formula & space group & system & method & atomic volume [Å³/atom] & experiment \\
\hline
Pb$_3$Si$_3$Sn$_2$ & Cmm2 & -1% isotropic strain within the (001) plane & r²SCAN & 30.7 & - \\
CuLuSn & P6$_3$mc & - & MS0 & 19.8 & - \\
LuCu4In & F-43m & - & r²SCAN & 15.0 & - \\
Ag5Zn & P-6m2 & - & PET-MAD-S 1.6 (machine-learned potential) & 16.9 & - \\
ordered MgSb$_{1.25}$As$_{0.75}$ & P1 & - & GGA-PBEsol & 31.9 & - \\
tantala & Pmmn & -1% uniaxial strain parallel to [001] & PET-MAD-S 1.6 (machine-learned potential) & 13.7 & unstrained Ta2O5 (Pmmm): volume = 12.73 Å³/atom (diffraction) \\
Ag$_2$AuZr & I4/mmm & - & GGA-PBEsol & 17.7 & - \\
lithium hexafluorophosphate & Fm$\bar{3}$m & - & PET-MAD-S 1.6 (machine-learned potential) & 12.0 & - \\